DFT results

[r2SCAN] Nb2O5 in P21212: mean atomic volume = 12 Å3/atom; vs expt.: Nb2O5 (C2/c): volume 11.91 Å³/atom (diffraction)
[r2SCAN] Zr3Ir in Pm-3n: mean atomic volume = 20 Å3/atom; vs expt.: Zr3Ir (I-42m): volume 20.59 Å³/atom (diffraction)
[HSE06] CdAl2SiN4 in Pmn2_1: ΔH_f = -1.0 eV atom⁻¹
[r2SCAN] half-Heusler YAuSn: modulus of rigidity (G) = 46 GPa, Young's modulus = 117 GPa
[BEEF-vdW] Ca20Si8O33(CO3)3 in P1: mean atomic volume = 14 Å3/atom
[HSE06] Hf3(BO3)4 in I-43d: calculated minimum vertical gap between the valence and conduction bands = 6.76 eV
[r2SCAN+U] Li2PbW3O12 in P2/c: ΔH_f = -2.1 eV atom⁻¹
[r2SCAN+rVV10] CuIrTe4 (0 1 0) in P2_1/c: surface formation energy = 0.7 J/m2
[r2SCAN+U+rVV10] LiCuO2 in C2/m, spin polarisation off: calculated E_gap = 0.8 eV
[r2SCAN] Ba2Mg4Ge3 in P-62m: net magnetization = 0.0 μB per atom
[r2SCAN+rVV10] Ba3AlO3NHF in Pnma: D_calc = 5.47 g/cm3, energy relative to competing phases = 27 meV per atom, cohesive energy per atom = 5.36 eV atom⁻¹
[HSE06] Nb3Sb2Te5 in Pn-3m: calculated E_gap = 1.1 eV
[HSEsol] Ca2CdIn(OH)S4 in P-3m1: calculated minimum vertical gap between the valence and conduction bands = 2.89 eV, calculated fundamental gap including spin–orbit effects = 2.84 eV, D_calc = 3.94 g/cm3, energy relative to competing phases = 79 meV per atom
[HSE06] La2FeGaO6 in P2_1/c: calculated E_gap = 3.5 eV
[r2SCAN] TiCuGe in P-62m: mean atomic volume = 14 Å3/atom
[r2SCAN] Pt2NiGa in Pmmn: maximum local magnetic moment = 0.81 Bohr magnetons, saturation magnetization = 0.00 T, absolute value of the spin polarization at E_F = 0.00 %, energy of the lowest non-ferromagnetic order relative to the ferromagnetic state = -4 meV per magnetic atom
[r2SCAN+rVV10] GdSnI8O23Cl in P1: bulk modulus K = 33 GPa
[r2SCAN] ZnMo2O7 (0 1 0) in P2_1: surface formation energy = 0.2 J/m2
[r2SCAN] ordered Mg0.5Zn0.5F2 (2 0 1) in Cmcm: surface formation energy = 0.4 J/m2
[HSE06] NaLiGd2Si4N8 in Pca21: calculated minimum vertical gap between the valence and conduction bands = 4.68 eV, D_calc = 5.15 g/cm3, energy relative to competing phases = 29 meV per atom
[r2SCAN] KNa13Ra7Ba14Hg7As14S14 in P3: ΔH_f = -1.4 eV atom⁻¹
[r2SCAN+rVV10] Bi2V2WMoO14 in P-1: net magnetization = 0.0 μB per atom
[r2SCAN+rVV10] 2H-LiTaS2: modulus of rigidity (G) = 65 GPa, Young's modulus = 158 GPa
[r2SCAN+rVV10] Mg3Si4H4Br6 in P-3m1: ΔH_f = -0.9 eV atom⁻¹
[r2SCAN] TaReBe in Cmcm: mean atomic volume = 14 Å3/atom
[r2SCAN] Sc3Ti2Ge3 (10-12) in P6_3/mcm: WF = 3.9 eV
[DD-RSH-CAM with spin-orbit coupling] CsLaZnTe3 in Cmcm: calculated minimum direct energy gap less the fundamental gap with the dielectric-dependent range-separated hybrid DD-RSH-CAM = 0.04 eV
[r2SCAN, of the electrons alone, at long wavelengths] Pb2ZnSi2O7 in Fddd: birefringence δ = 0.065, refractive index = 1.940
[r2SCAN] ThPt3 (1 1 1) in Pm-3m: surface formation energy = 1.2 J/m2
[r2SCAN] Sc2NiGa2 (1 0 6) in Amm2, spin polarisation off: surface formation energy = 1.4 J/m2
[r2SCAN+rVV10] Ba2Mg2CuP3 in P6_3/mmc: particle elongation (Gibbs–Wulff construction) = 1.03, Wulff shape flatness = 1, mean specific surface energy of the Wulff polyhedron = 0.89 J/m2, energy of formation of a 5 nm nanocrystal = -0.868 eV atom⁻¹, degree of sphericity of the equilibrium crystal habit = 0.95
[r2SCAN+rVV10] 1T-VSe2 in P-3m1: ΔH_f = -0.8 eV atom⁻¹